Computed values

compound, symmetry, system, theory, result, experiment
AuPd2F11, "Ibam, no. 72", -, hybrid DFT (HSE06), theoretical bandgap 2.5 eV, -
C10H8O4, "P-1, no. 2", -, r²SCAN+rVV10, average volume per atom 10 Å3/atom, "volume 9.21 Å³/atom (298 K, diffraction)"
CdK3F6, "P2_1/c, no. 14", -, DFT (r2SCAN), average volume per atom 18 Å3/atom, -
RaSiO3, "P2_12_12_1, no. 19", -, r²SCAN shifted to the HSE06 gap, absorption threshold for vertical transitions at α = 1 μm⁻¹ 6.45 eV; theoretical absorption edge offset above E_g 0.69 eV; absorption threshold for vertical transitions at α = 10 μm⁻¹ 7.26 eV; α_direct at λ = 589 nm 0.00 per μm; theoretical maximum power conversion efficiency of a 0.5 μm thick solar cell from direct absorption 0.0 %, -
Ga3Ge, "Fm-3m, no. 225", -, DFT (r2SCAN), average volume per atom 18 Å3/atom, -
C10H14O3S2, "P2_1, no. 4", -, hybrid DFT (HSE06), theoretical bandgap 3.6 eV, -
BiNi2Se3, P-3m1, -, DFT (r2SCAN), PDOS(E_F) of bismuth 6s orbitals per eV per atom of Bi 0.010; PDOS(E_F) of bismuth 6p orbitals per eV per atom of Bi 0.75; PDOS(E_F) of nickel 3d orbitals per eV per atom of Ni 0.46; PDOS(E_F) of selenium 4p orbitals per eV per atom of Se 0.25, -
cubic TbH3, -, -, DFT (r2SCAN), perceptual lightness L* 69; a* 2; CIELAB b* 1; CIELAB chroma 2, -
Pd3Pt3Ge2, Pmmm, -, DFT (r2SCAN), ω_p 2.32 eV; rms electron group velocity at E_F 3.20 ×10⁵ m/s; interconnect figure of merit ρλ 31.5 ×10⁻¹⁶ Ω m²; min. plasma freq. 2.20 eV; ħω_p (max) 2.50 eV; resistivity–mean free path product along the best axis 25.3 ×10⁻¹⁶ Ω m², -
Al3Ni2Ca, "P6/mmm, no. 191", -, DFT (r2SCAN), formation enthalpy -0.5 eV per atom, -
TiRhF6, "P-1, no. 2", -, r²SCAN+U, conduction-band effective mass 1.70 m0, -
Sn3Na2I8, "C2/m, no. 12", 119Sn Mössbauer effect, r²SCAN+rVV10, average isomer shift relative to CaSnO3 or SnO2 4.05 mm/s, -